In₄AsTe₃ [I4/mmm], neutral V_In, In-rich limit / r2SCAN+rVV10 / formation energy 0.29 eV
CaAgZn [C2/m] / r2SCAN / formation energy -0.30 eV per atom
Tm₃N₂ [P-3m1], (10-11) facet / r2SCAN+rVV10 / work function 3.02 eV
sulphotsumoite (Bi₃Te₂S), Brᵢ / a hydrogen-like model (on r2SCAN+rVV10's band mass) (remark: a hydrogen-like estimate) / defect's donor level, below the conduction-band bottom 0.00 eV / defect's deepest level, from the nearer band edge 0.00 eV
AlHf3N2 [P63/mmc] / PBEsol / density 11.65 g/cm³ / energy above competing phases 15 meV/atom / states at Fermi level 0.35 per eV per atom
PtSnSb [P2/m], neutral Sn vacancy, Sn-rich / r2SCAN / formation energy 1.98 eV
RbAlSiO4 [Pnma], no spin / r2SCAN / density 3.11 g/cm³ / cohesive energy 5.91 eV/atom [expt.: RbAlSiO4 (Pna21): density = 3.14 g/cm³]
Cu₂₃PdO₂₄ [P-1] / r2SCAN+U / volume 10.8 Å³ per atom
AgZn₂InTe₄ [I-4] / HSE06 / calculated least direct gap 1.29 eV / calculated band gap with spin-orbit coupling 1.01 eV / density 5.71 g/cm³ / energy above competing phases 9 meV/atom
MnCoCuGe₂ [Pmma] / r2SCAN / calculated band gap 0.00 eV
Gd(CN₂)Cl [P2₁/m] / r2SCAN / shear modulus 41 GPa / Young's modulus 106 GPa
thiogallate-type CdAl₂Se₄ / r2SCAN+rVV10 / volume 25.5 Å³ per atom [expt.: volume = 25.20 Å³/atom (diffraction)]
TiSnO₄ [Cmmm] / HSE06 with spin-orbit coupling where it matters, at 300 K / density-of-states mass of the electrons in HSE06 0.68 mₑ
Hf3SiO8 [I-42m] / r2SCAN / density 9.07 g/cm³ / energy above competing phases 58 meV/atom / cohesive energy 7.44 eV/atom
TlPd₃O₄ [Fm-3m] / DD-r2SCANH with spin-orbit coupling / calculated band gap 1.79 eV
Sc₇Ag₂Te₂ [Imm2] / r2SCAN+rVV10 / bulk modulus 75 GPa
Ag8MgAl7O16 [P-3m1] / r2SCANh / density 6.27 g/cm³ / energy above competing phases 25 meV/atom
BaLa₂Mn₆Si₆ [I4/mmm] / r2SCAN / largest atomic moment 3.56 μB / magnetisation 0.00 T / size of the spin polarisation at Fermi level 0.00 % / lead of parallel spins over the best other order -158 meV per magnetic atom
Cu₂HgSiS₄ [Pmn2₁] / HSE06 / calculated least direct gap 1.69 eV / density 5.14 g/cm³ / energy above competing phases -30 meV/atom [expt.: density = 5.218 g/cm³ (wurtz-stannite, 300 K, X-ray)]
Cu₂CdGeSe₃S [Cm] / r2SCAN / net magnetic moment 0.00 μB per atom
CaPd₂Au₃ [P6/mmm], (11-20) facet / r2SCAN / surface energy 1.08 J/m²
Pr₁₁Ni₄In₉ [Cmmm] / r2SCAN+rVV10 / volume 25.9 Å³ per atom
Zn₂Mo₃O₈ [P6₃mc] / r2SCAN / density 6.36 g/cm³ / energy above competing phases -31 meV/atom / cohesive energy 5.27 eV/atom
Y₁₆CoW₇O₄₈ [P1] / HSE06 / calculated band gap 1.76 eV
Zr2GaSb3 [P-4m2] / r2SCAN+rVV10 / bulk modulus 101 GPa
Ni₅Ga₂Sb [I4/mmm], (114) facet, slab: large / RPBE / adsorption energy of H by RPBE -0.566 eV
body-centered cubic La / r2SCAN / net magnetic moment 0.56 μB per atom
Ca₂Au₅Zn₅ [Pmmm], (111) facet / r2SCAN / surface energy 1.04 J/m²
SrGaP [Pnma], neutral V_Ga / r2SCAN / change of the net moment by a vacancy 0.00 μB
Cu₂GeS₃ [Imm2], (101) facet, slab: large / the study of adsorption in BEEF-vdW (on RPBE's structures) / spread of the adsorption energy of H over BEEF-vdW's ensemble 0.12 eV
Zr₃SnO₈ [P-43m], Cuᵢ / r2SCAN, against HSE06's band edges / defect's donor level, below the conduction-band bottom 0.71 eV / defect's deepest level, from the nearer band edge 1.99 eV / defect's acceptor level, above the valence-band top 5.06 eV
smirnite (Bi₂O₂(TeO₃)) / HSE06 / calculated least direct gap 3.14 eV [expt.: band gap = 3.21 eV]